With revPBE, we obtain for TlCuSe$_{2}$ [I$\bar{4}$2d] a volume per atom of 27.6 Å³ per atom. Experiment gives it a volume of 24.81 Å³/atom (diffraction).

With PBE+D3, we obtain for CaC2-type strontium acetylide a volume per atom of 18.7 Å³ per atom. In the lab, it shows a volume of 19.09 Å³/atom (diffraction).

Calculations on Na2MnGe2Se6 [I4/mcm] (on the r2SCAN+rVV10 structure) with HISS yield a theoretical band gap of 2.74 eV. As measured, Na2MnGe2Se6 (I4/mcm) has an optical gap of 1.93 eV (an indirect gap, at an unstated temperature, by UV-vis-NIR spectroscopy).

Calculations on wolframite nickel tungsten oxide with revPBE+D3 (remark: D3 may have made this false) yield a volume per atom of 10.7 Å³ per atom. Experiment gives it a volume of 10.65 Å³/atom (diffraction).

With revPBE+D3, we obtain for ilmenite iron titanium trioxide [R$\bar{3}$] an E$_{f}$ of -2.12 eV atom⁻¹. Measurements on it find a formation enthalpy of -288.5 kcal/mol (ilmenite).

Calculations on K2Hg3Sn2S8 [Aea2] (on the r2SCAN+rVV10 structure) with TASK yield a theoretical band gap of 2.24 eV. Measurements on K2Hg3Sn2S8 (Aea2) find a band gap of 2.4 eV (α, orthorhombic).

With B3LYP, we obtain for L12 trinickel silicide a volume per atom of 10.8 Å³ per atom.

Calculations on YbAgGe [P-62m] with LDA yield a magnetic moment per atom of 0.00 μB per atom.

Calculations on alpha-dimagnesium silicate with PBE yield a G (polycrystalline average) of 73.1 GPa, a tensile modulus (isotropic) of 182 GPa, an orientation-averaged Poisson's ratio of 0.243, a C$_{11}$ of 183 GPa, a C$_{12}$ of 66.8 GPa and a C$_{13}$ of 60.6 GPa. As measured, it has a shear modulus of 81.6 GPa (300 K), a Young's modulus of 201 GPa (orthorhombic, polycrystal, 293 K, isotropic average from single-crystal data) and a Poisson's ratio of 0.242 (296 K, quoted from Chung).

With QSGW, we obtain for palladium thiophosphate [P$\bar{3}$m1] (geometry optimized at the r²SCAN+rVV10 level) a theoretical smallest direct gap of 3.39 eV.

With LAK, we obtain for TmAu2 [I4/mmm] a volume per atom of 21.3 Å³ per atom. In experiments on it, the volume is 19.69 Å³/atom (diffraction).

Calculations on cesium hexaiodostannate(IV) double perovskite with HSEsol (remark: the highest of several) yield a Γ-point LO phonon wavenumber of 184 cm⁻¹.

With RPBE, we obtain for Eu2W3O12 [C2/c] a magnetic moment per atom of 0.71 μB per atom.

With revTPSS, we obtain for Ti2AlC MAX phase [P63/mmc] a P-wave velocity of 8.71 km s⁻¹, a transverse sound speed c$_{T}$ of 5.47 km s⁻¹ and a Debye temperature (Θ$_{D}$) of 749 K. As measured, Ti2AlC (P63/mmc) has a longitudinal speed of sound of 8.59 km/s (polycrystal, resonant ultrasound spectroscopy), a transverse speed of sound of 5.3 km/s (by ultrasonic pulse echo, on a polycrystal) and a Debye temperature of 732 K (211 MAX phase, from elastic constants).

With HSE06+D3, we obtain for CoTiO3 [R-3] (remark: D3 may have made this false) a lattice parameter a of 5.027 Å and a lattice parameter c of 13.757 Å. As measured, it has a = 5.044, c = 13.961 Å (ilmenite).

With HSEsol, we obtain for tetragonal cadmium diphosphide an ε(0) of 9.8.